Computed values

rev-vdW-DF2 run on monoclinic PbSi3C (space group C2/m, no. 12), at 8 GPa finished: lattice constant a = 10.99 Å, lattice constant b = 3.022 Å, lattice constant c = 11.30 Å, density = 6.067 g/cm³, mean distance to the nearest neighbour = 2.073 Å, shortest distance from C to its first shell of neighbours = 1.542 Å
r2SCAN run on rhombohedral zirconium germanate (space group R-3m, no. 166) finished: lattice constant a = 6.034 Å, lattice constant c = 29.27 Å, density = 2.460 g/cm³, mean distance to the nearest neighbour = 1.787 Å, shortest distance from O to its first shell of neighbours = 1.725 Å, longest distance from O to its first shell of neighbours = 1.954 Å
PBE run on monoclinic ordered Nb0.5Ta0.5Al3 (space group C2/m, no. 12) finished: lattice constant a = 9.428 Å, lattice constant b = 3.856 Å, lattice constant c = 7.713 Å, density = 5.655 g/cm³, mean distance to the nearest neighbour = 2.725 Å, β of the conventional cell = 114.1 °
PBE run on tetragonal Mn6Cu5Zn2 (space group I-42m, no. 121) finished: lattice constant a = 8.741 Å, lattice constant c = 8.880 Å
PBE run on Tb2Ni6Ge5 (space group I4/mmm) finished: lattice constant a = 4.017 Å, lattice constant c = 25.16 Å
PBEsol run on orthorhombic Na2ZnBr4 (space group Pnma, no. 62), +1.6% biaxial strain in the (001) plane finished: lattice constant a = 14.65 Å, lattice constant b = 8.662 Å, lattice constant c = 6.620 Å, density = 3.407 g/cm³, mean distance to the nearest neighbour = 2.558 Å, shortest distance from Na to its first shell of neighbours = 2.931 Å; vs experiment: Na2ZnBr4 (Pnma): a = 14.463, b = 8.53, c = 6.766 Å (diffraction, on the paper's own axes)
PBE+D3(BJ) run on 3R-molybdenum diselenide (space group R3m, no. 160), -1.5% biaxial strain in the (0001) plane finished: lattice constant a = 3.234 Å, lattice constant c = 19.16 Å, density = 7.286 g/cm³, mean distance to the nearest neighbour = 2.519 Å, shortest distance from Se to its first shell of neighbours = 2.518 Å, longest distance from Se to its first shell of neighbours = 2.520 Å; vs experiment: unstrained MoSe2 (3R, R3m): a = 3.296 Å; unstrained MoSe2 (P63/mmc): density = 6.9 g/cm³
PBEsol run on monoclinic TaNbAsP (space group Cm, no. 8), +0.75% uniaxial strain along [010] finished: lattice constant a = 11.91 Å, lattice constant b = 3.388 Å, lattice constant c = 10.12 Å, density = 9.645 g/cm³, mean distance to the nearest neighbour = 2.538 Å, shortest distance from Ta to its first shell of neighbours = 2.500 Å
PBEsol run on α-tantalum hemicarbide finished: lattice constant a = 3.097 Å, lattice constant c = 4.923 Å, density = 15.18 g/cm³, mean distance to the nearest neighbour = 2.179 Å, shortest distance from Ta to its first shell of neighbours = 2.179 Å, longest distance from Ta to its first shell of neighbours = 2.179 Å; vs experiment: a = 3.091 Å (α, hexagonal), density = 15.1 g/cm³ (298 K)
PBEsol run on orthorhombic lithium orthotitanate (space group Cmcm, no. 63) finished: lattice constant a = 7.891 Å, lattice constant b = 7.376 Å, lattice constant c = 6.109 Å, density = 2.608 g/cm³, mean distance to the nearest neighbour = 1.878 Å, shortest distance from O to its first shell of neighbours = 1.824 Å
PBEsol run on hexagonal ordered Ge1.5Si1.5N4 (space group P-6, no. 174), -1% uniaxial strain along [0001] finished: lattice constant a = 7.851 Å, lattice constant c = 2.965 Å, density = 4.346 g/cm³, mean distance to the nearest neighbour = 1.763 Å, shortest distance from N to its first shell of neighbours = 1.736 Å, longest distance from N to its first shell of neighbours = 1.855 Å
PBEsol run on BaPbZr2O6 (space group P4/mmm), -0.8% uniaxial strain along [001] finished: lattice constant a = 4.171 Å, lattice constant c = 8.256 Å, density = 7.201 g/cm³, mean distance to the nearest neighbour = 2.243 Å, shortest distance from Zr to its first shell of neighbours = 2.044 Å, longest distance from Zr to its first shell of neighbours = 2.086 Å
PBEsol run on monoclinic ScIn3Ga2N6 (space group Cm, no. 8) finished: lattice constant a = 12.51 Å, lattice constant b = 3.400 Å, lattice constant c = 8.093 Å, density = 6.129 g/cm³, mean distance to the nearest neighbour = 2.020 Å, β of the conventional cell = 105.2 °
PBEsol run on orthorhombic Ag5CuSn2 (space group Pmm2, no. 25), +0.75% uniaxial strain along [100] finished: lattice constant a = 4.747 Å, lattice constant b = 5.810 Å, lattice constant c = 5.085 Å, density = 9.948 g/cm³, mean distance to the nearest neighbour = 2.861 Å, shortest distance from Ag to its first shell of neighbours = 2.830 Å
PBE run on tetragonal CuSiP2 (space group I-42d, no. 122), +2.4% biaxial strain in the (001) plane finished: lattice constant a = 5.445 Å, lattice constant c = 10.03 Å, density = 3.432 g/cm³, mean distance to the nearest neighbour = 2.294 Å, shortest distance from Si to its first shell of neighbours = 2.290 Å, longest distance from Si to its first shell of neighbours = 2.290 Å
r2SCAN run on rhombohedral NaMoSO (space group R3m, no. 160), +2% biaxial strain in the (0001) plane finished: lattice constant a = 3.163 Å, lattice constant c = 19.36 Å, density = 4.959 g/cm³, mean distance to the nearest neighbour = 2.293 Å, shortest distance from Mo to its first shell of neighbours = 2.243 Å, longest distance from Mo to its first shell of neighbours = 2.388 Å
LDA run on Bi2Se2Te, sheet finished: lattice constant a = 4.168 Å, mean distance to the nearest neighbour = 2.910 Å, height between the outermost atoms = 7.218 Å, shortest distance from Se to its first shell of neighbours = 2.839 Å, longest distance from Se to its first shell of neighbours = 2.839 Å
PBEsol run on trigonal Mg2ZnO3 (space group P-3m1, no. 164), -0.75% biaxial strain in the (0001) plane finished: lattice constant a = 2.974 Å, lattice constant c = 7.337 Å, density = 4.786 g/cm³, mean distance to the nearest neighbour = 2.098 Å, shortest distance from Mg to its first shell of neighbours = 2.088 Å, longest distance from Mg to its first shell of neighbours = 2.104 Å
PBEsol run on MnFeCoNi5 (space group Pmm2) finished: lattice constant a = 3.478 Å, lattice constant b = 3.530 Å, lattice constant c = 6.970 Å, density = 8.986 g/cm³, mean distance to the nearest neighbour = 2.449 Å
PBEsol run on baddeleyite-type TiO2 (space group P21/c) finished: lattice constant a = 4.783 Å, lattice constant b = 4.867 Å, lattice constant c = 5.004 Å, density = 4.624 g/cm³, mean distance to the nearest neighbour = 1.914 Å, β of the conventional cell = 100.0 °; vs experiment: density = 4.72 g/cm³ (akaogiite)
PBEsol run on rhombohedral SrAg4PSb (space group R3m, no. 160), -1% biaxial strain in the (0001) plane finished: lattice constant a = 4.504 Å, lattice constant c = 24.60 Å, density = 7.747 g/cm³, mean distance to the nearest neighbour = 2.725 Å, shortest distance from Sr to its first shell of neighbours = 3.155 Å, longest distance from Sr to its first shell of neighbours = 3.851 Å
r2SCAN run on C40 chromium disilicide, -2.4% uniaxial strain along [0001] finished: lattice constant a = 4.390 Å, lattice constant c = 6.165 Å, density = 5.236 g/cm³, mean distance to the nearest neighbour = 2.414 Å, shortest distance from Si to its first shell of neighbours = 2.413 Å, longest distance from Si to its first shell of neighbours = 2.537 Å; vs experiment: unstrained CrSi2 (C40 type, P6222): a = 4.431 Å (298 K); unstrained CrSi2 (C40, P6222): density = 4910 kg/m³
LDA run on rhombohedral Cd6Se5Te (space group R3, no. 146) finished: lattice constant a = 7.454 Å, lattice constant c = 21.12 Å, density = 5.866 g/cm³, mean distance to the nearest neighbour = 2.621 Å, shortest distance from Se to its first shell of neighbours = 2.599 Å, longest distance from Se to its first shell of neighbours = 2.640 Å
r2SCAN run on rhombohedral HfNbO4 (space group R-3m, no. 166) finished: lattice constant a = 3.527 Å, lattice constant c = 17.48 Å, density = 8.872 g/cm³, mean distance to the nearest neighbour = 2.163 Å, shortest distance from Hf to its first shell of neighbours = 2.167 Å, longest distance from Hf to its first shell of neighbours = 2.195 Å